DFT results

With HSE06, we obtain for ZrPt2Cu (space group I4/mmm, No. 139) a computed Eg of 0.00 eV. With HSE12s, we obtain for TiMo2V (space group F-43m, No. 216) a computed Eg of 0.00 eV. With M06-2X, we obtain for SrGaInS4 (space group P4/nbm, No. 125) a computed Eg of 6.16 eV. With PBEsol, we obtain for La2W4PbSiGe2C2 (space group I4mm, No. 107) a computed Eg of 0.00 eV. Calculations on AgAlS2 (space group P3m1) (-2.4% biaxial strain in the (11-20) plane) with r2SCAN yield a computed Eg of 2.15 eV. In experiments on unstrained AgAlS2 (I-42d), the band gap is 3.13 eV (single crystal, room-temperature gap). Calculations on Cu5SbTe2 (space group I4/mmm, No. 139) with HSE06 yield a computed Eg of 0.00 eV. Calculations on ZnWO4 (space group P2/c, No. 13) (+2.4% axial strain in the [001] direction) with DD-r²SCANH yield a computed Eg of 5.02 eV. Calculations on TiAuAl (space group P-6m2, No. 187) with HSE06 yield a computed Eg of 0.00 eV. With HSE06, we obtain for YSc2InN4 (space group Pmm2) (-2% biaxial strain in the (010) plane) a computed Eg of 1.82 eV. Calculations on CdIn4P4Se (space group R3m, No. 160) (applied [1-100]–[11-20] shear of +3.6%) with TASK yield a computed Eg of 1.41 eV. Calculations on Ru2Co2Ni (space group P2/m, No. 10) with HSEsol (remark: doubtful: the cell isn't fully relaxed) yield a computed Eg of 0.00 eV. Calculations on TaPd6Sn (space group P4/mmm, No. 123) with HISS yield a computed Eg of 0.00 eV. With evGW0@r²SCAN, we obtain for Ba3SrH6Br2 (space group Cm, No. 8) a computed Eg of 4.13 eV. Calculations on MgHg2ZnSe4 (space group R3m, No. 160) (lattice parameters set to MgHg2ZnS4 values) with HISS yield a computed Eg of 1.68 eV. With HLE17, we obtain for BaPb3S4 (space group Cmmm) a computed Eg of 1.73 eV. With HISS, we obtain for Ca2Si3GeO10 (space group P-1) a computed Eg of 7.41 eV. With revTPSS, we obtain for B7N5P2 (space group I-4m2, No. 119) a computed Eg of 0.53 eV. Calculations on SrMgAsBr (space group P4/nmm, No. 129) (lattice parameters set to BaMgAsBr values) with PBE0-1/3 yield a computed Eg of 2.82 eV. With HISS, we obtain for Cu2PbO2 (space group C2/c, No. 15) a computed Eg of 2.38 eV. In the lab, Cu2PbO2 (C2/c) shows a band gap of 1.7 eV (powder, optical measurement). With GW (G0W0 from PBE), we obtain for Ge2SeS (space group Pmc2_1, No. 26) a computed Eg of 1.45 eV. As measured, Ge2SeS (alloy, Pnma) has a band gap of 1.38 eV (polarised absorption and photoreflectance). Calculations on Pd7Au (space group Fm-3m) with r²SCAN+SOC yield a computed Eg of 0.00 eV. With PBEsol+DMFT, we obtain for Bi2Pd (space group I4/mmm) a computed Eg of 0.00 eV. In experiments on it, the band gap is 0 eV (β, a metal, no gap). With HSE06, we obtain for InGa2N3 (space group Imm2, No. 44) (under biaxial strain of -1% in the (100) plane) a computed Eg of 2.02 eV. Calculations on SrGa2S4 (space group I422) with PBEsol yield a computed Eg of 2.60 eV. When SrGa2S4 (orthorhombic, Fddd) is measured, the band gap is 4.4 eV. With HSE06, we obtain for Ba2V2O7 (space group C2/m) a computed Eg of 4.88 eV. Experiment gives Ba2V2O7 (P-1) a band gap of 3.09 eV (powder, UV-visible absorption edge). Calculations on NaLiBe2Sb2 (space group P-3m1, No. 164) with evGW0@r²SCAN yield a computed Eg of 1.59 eV. With HSE12, we obtain for Ba3Sr3Te2Se4 (space group C2, No. 5) a computed Eg of 2.90 eV. Calculations on Ag3SO4F (space group P-43m, No. 215) (lattice parameters set to Ag3SeO4F values) with HISS yield a computed Eg of 3.57 eV. With LDA, we obtain for Mo3S3Se2Te (space group P3m1, No. 156) a computed Eg of 0.00 eV. Calculations on body-centered tetragonal ZnO (+0.8% axial strain in the [001] direction) with GW (G0W0 from PBEsol) yield a computed Eg of 2.21 eV. Experiment gives unstrained ZnO (adamantine, P63mc) a band gap of 3.3 eV (300 K). Calculations on Ga2Al2PAs3 (space group R3m) (on the lattice of In2Al2PAs3) with LDA yield a computed Eg of 0.45 eV. With r²SCAN+rVV10, we obtain for Pb4SSe2Te (space group R3m, No. 160) a computed Eg of 0.68 eV.